Cu$_{2}$LaLiP$_{2}$ (P$\bar{3}$m1) / PBEsol / N(E) within ~0.4 eV of E$_{F}$ 0.114 states/eV per atom
HfV3 (P4/nmm) / HSE06 / calculated band-gap energy 0.0 eV
CaYS2 (P4/mmm) / HSE06 / formation enthalpy -2.2 eV/atom
Nb2Ta2AlGa (P-3m1), 2 + 2 superlattice / SevenNet-0 (machine-learned potential) / volume per atom 17 Å³ per atom
ordered Sc$_{0.5}$Al$_{0.25}$Ga$_{0.25}$N (Pm), (1,1) superlattice / PBEsol / v$_{t}$ (polycrystal) 3.422 km/s / Θ$_{D}$ (elastic) 495.8 K
Pd$_{2}$ErYAs$_{2}$P$_{2}$ (P4mm), (1,1) superlattice / HSE06 / total magnetic moment per atom 0.3 Bohr magnetons per atom
NbSiC$_{2}$ (Pmc2$_{1}$) / PET-MAD-S 1.6 (machine-learned potential) / compression modulus 205 GPa
SiS2, sheet, two layers, parallel, S over S / LDA / electron affinity (EA) 5.3 eV
Cu2SiGeAs2Te2 (R3m), 1 + 1 superlattice / r²SCAN / N(E) within ~0.4 eV of E$_{F}$ 0.270 states/eV per atom
SnCoCa (P4/nmm) / MACE-MPA-0 (machine-learned potential) / formation enthalpy -0.3 eV/atom
Cu$_{2}$LaCaSi$_{4}$ (Amm2) / HISS / volume per atom 18 Å³ per atom
wurtzite GaP / B3LYP / calculated band-gap energy 2.6 eV [experiment: GaP (P63mc): band gap = 2.19 eV (nanostructure, film, 10 K, photoluminescence excitation)]
BaSrFeRuO6 (R-3m), 2 + 2 superlattice / HSE06 / calculated band-gap energy 1.5 eV
Rh2PtTi2Al2 (P21/m), 2 + 2 superlattice / r²SCAN / formation enthalpy -0.9 eV/atom
AgCdY$_{2}$ (Fm$\bar{3}$m) / TM / N(E) within ~0.4 eV of E$_{F}$ 0.964 states/eV per atom
ordered MgPtAl$_{0.5}$Ga$_{0.5}$ (P$\bar{3}$m1), (2,2) superlattice / r²SCAN / formation enthalpy -0.8 eV/atom
rutile-type RuO$_{2}$ / WC / N(E) within ~0.4 eV of E$_{F}$ 0.696 states/eV per atom / Hill shear modulus 92.61 GPa / VRH Young's modulus 250.9 GPa / stiffness matrix element C11 313.2 GPa / stiffness matrix element C12 276.9 GPa / stiffness matrix element C13 221.6 GPa
PtPdNi$_{2}$Si$_{2}$ (P4mm), (1,1) superlattice / LDA / N(E) within ~0.4 eV of E$_{F}$ 0.186 states/eV per atom
BaCo3Pb2 (P6/mmm) / HSE06 (remark: doubtful: the cell isn't fully relaxed) / volume per atom 24 Å³ per atom
BiTaTi (P4/nmm) / PBEsol / Hill shear modulus 71.63 GPa / VRH Young's modulus 182.3 GPa / stiffness matrix element C11 214.5 GPa / stiffness matrix element C12 102.7 GPa / stiffness matrix element C13 84.02 GPa / stiffness matrix element C33 230.6 GPa
ordered ZnSi$_{0.5}$Ge$_{0.5}$PSb (P1), (1,1) superlattice / GLLB-SC (remark: doubtful) / average electron effective mass 0.16 m_e
AgRuW$_{2}$ (P4/mmm) / SCAN / N(E) within ~0.4 eV of E$_{F}$ 0.551 states/eV per atom
Hf2Ti2In2AlGa (Pmm2), 1 + 1 superlattice / r2SCAN+SOC / formation enthalpy -0.4 eV/atom
HgAuCsTe$_{2}$ (Cmme) / r²SCAN / volume per atom 38 Å³ per atom
PtPdV$_{6}$ (P$\bar{4}$m2), (2,2) superlattice / r²SCAN / volume per atom 14 Å³ per atom
ordered Mg$_{0.5}$Cd$_{0.5}$S (I$\bar{4}$2d) / r²SCAN / harmonic average of the effective mass of holes over crystal directions 0.574 m_e
TiCl$_{2}$Br$_{2}$ (P2/c) / LDA (remark: doubtful: it includes the strain energy of another functional's geometry) / formation enthalpy -1.6 eV/atom
ordered Pd$_{2}$AgAl$_{0.5}$Ga$_{0.5}$ (Pmmm), (2,2) superlattice / r²SCAN / volume per atom 15 Å³ per atom
Pt$_{2}$FeMg (Pmmm) / PBEsol (remark: doubtful) / E$_{MAE}$ (easy axis > 0) 0.226 meV per atom / magneto-crystalline anisotropy energy (MAE) per volume (positive values favour an easy axis) 2.512 MJ/m³
Sc$_{3}$LaAs$_{4}$ (Cmmm) / PBEsol / volume per atom 22 Å³ per atom
ordered Cd$_{0.75}$Mg$_{0.25}$Se$_{0.5}$S$_{0.5}$ (R3m), (4,4) superlattice / PBEsol / volume per atom 26 Å³ per atom
cubic antiperovskite Sr$_{3}$SiO / PBEsol / Hill shear modulus 41.06 GPa / VRH Young's modulus 97.71 GPa / stiffness matrix element C11 110.4 GPa / stiffness matrix element C12 23.55 GPa / stiffness matrix element C44 39.56 GPa / maximum phonon frequency at Γ (simulation cell) 284.2 cm^-1